First-principles data

DFT-PBEsol gives CaTa4C5 (space group R-3m, rhombohedral) a bulk modulus of 259 GPa.

DFT-r2SCAN predicts that ZrNbC2 (space group P6_3/mmc, hexagonal) has a bulk modulus of 267 GPa.

DFT-r2SCAN predicts that Ta2ReAl3 (space group P6_3/mmc, hexagonal) has a bulk modulus of 202 GPa.

DFT-PBEsol gives CeSnGe (space group Cmcm) a bulk modulus of 69 GPa.

r²SCAN+rVV10 gives ScZr5ZnSb (space group Immm, orthorhombic) a bulk modulus of 100 GPa.

DFT-r2SCAN gives Ti7C6N (space group Immm) a bulk modulus of 269 GPa.

DFT-r2SCAN gives PtTi2O6 (space group P-31m, trigonal) a bulk modulus of 242 GPa.

DFT-r2SCAN gives NaMgZnBeScSe5 (space group Pm, monoclinic) a bulk modulus of 53 GPa.

DFT-r2SCAN gives Ta2VC3 (space group P-3m1, trigonal) a bulk modulus of 298 GPa.

DFT-r2SCAN predicts that ZrGa2 (space group Cmmm, orthorhombic) has a bulk modulus of 109 GPa.

DFT-r2SCAN predicts that La2ScZrN4 (space group Pmma) has a bulk modulus of 173 GPa.

In the lab, GdBO3 (monoclinic pseudo-vaterite, C2/c) shows a bulk modulus of 170 GPa (nanostructure, 300 K, synchrotron powder XRD in diamond anvil cell). DFT-r2SCAN gives GdBO3 (space group C2/c) a bulk modulus of 171 GPa.